DFT results

In5Al3As8 [R3m], S substituting for As (site 3 of 8), 1 in 24 / hybrid DFT (HSE06) / calculated widest band gap in the vicinity of the Fermi level: 0.648 eV / calculated HOMO-LUMO gap: 0.000 eV
ordered In0.4Ga0.6N [Imm2, no. 44], neutral gallium-on-indium antisite defect, 30-atom cell / DSH / calculated widest band gap in the vicinity of the Fermi level: 2.020 eV / calculated HOMO-LUMO gap: 2.020 eV; vs measured: In0.4Ga0.6N (alloy, P63mc): band gap 2.05 eV (film, optical transmission)
Au1 I4 O12 Rb1 [C2, no. 5] / DD-PBE0 / calculated widest band gap in the vicinity of the Fermi level: 4.523 eV / calculated HOMO-LUMO gap: 4.523 eV; vs measured: band gap 2.5 eV
monoclinic Na3FeF6 / DFT (r2SCAN) / calculated widest band gap in the vicinity of the Fermi level: 2.847 eV / calculated HOMO-LUMO gap: 2.847 eV
rhombohedral BiAlO3, vanadium at the aluminum position, 25% V / DFT (r2SCAN) (remark: doubtful: the run may have ended in a false, metastable or unconverged electronic or spin state) / calculated widest band gap in the vicinity of the Fermi level: 1.883 eV / calculated HOMO-LUMO gap: 0.000 eV
Cl1 O4 P1 Sn2 [Ama2, no. 40], arsenic at the oxygen position (site 3 of 3), 1 in 24 / DFT (r2SCAN) / calculated widest band gap in the vicinity of the Fermi level: 1.481 eV / calculated HOMO-LUMO gap: 0.594 eV
Ca2 Mn1 Se4 Sn1 [P2/m, no. 10] / hybrid DFT (HSE06) / calculated widest band gap in the vicinity of the Fermi level: 1.817 eV / calculated HOMO-LUMO gap: 1.817 eV / maximum local spin moment: 4.702 μB
chalcopyrite AgAlS2 / DD-r2SCANH / calculated widest band gap in the vicinity of the Fermi level: 3.778 eV / calculated HOMO-LUMO gap: 3.778 eV; vs measured: band gap 3.19 eV (single crystal, 300 K, thermoreflectance)
ordered Ga0.75Al0.25Se [P6_3mc, no. 186] / HSE06+D3(BJ) / calculated widest band gap in the vicinity of the Fermi level: 1.827 eV / calculated HOMO-LUMO gap: 1.827 eV
Al6 Ga1 N1 P6 [Cm, no. 8], carbon at the phosphorus position (site 5 of 6), 1 in 18 / rev-vdW-DF2 / calculated widest band gap in the vicinity of the Fermi level: 0.958 eV / calculated HOMO-LUMO gap: 0.000 eV
Al1 Mg1 Rh1 Zr1 [F-43m, no. 216], cadmium at the aluminum position, 1 in 8 / DFT-PBEsol / calculated widest band gap in the vicinity of the Fermi level: 0.493 eV / calculated HOMO-LUMO gap: 0.000 eV
As1 B5 P2 Sb2 [Imm2, no. 44], tellurium at the antimony position (site 1 of 2), 1 in 10 / rev-vdW-DF2 / calculated widest band gap in the vicinity of the Fermi level: 0.682 eV / calculated HOMO-LUMO gap: 0.000 eV
orthorhombic BaPbO3 / HISS / calculated widest band gap in the vicinity of the Fermi level: 0.869 eV / calculated HOMO-LUMO gap: 0.869 eV
rock salt YN / hybrid DFT (HSE06) / calculated widest band gap in the vicinity of the Fermi level: 1.096 eV / calculated HOMO-LUMO gap: 1.096 eV; vs measured: band gap 1.5 eV
Ag1 S1 Se1 Y1 [P2_1, no. 4], arsenic at the selenium position, 1 in 8 / hybrid DFT (HSE06) / calculated widest band gap in the vicinity of the Fermi level: 1.285 eV / calculated HOMO-LUMO gap: 0.231 eV / maximum local spin moment: 0.216 μB
Cu2 Hg1 S1 Si1 Te3 [Cm, no. 8], bismuth at the mercury position, 1 in 4 / DFT (r2SCAN) / calculated widest band gap in the vicinity of the Fermi level: 0.228 eV / calculated HOMO-LUMO gap: 0.000 eV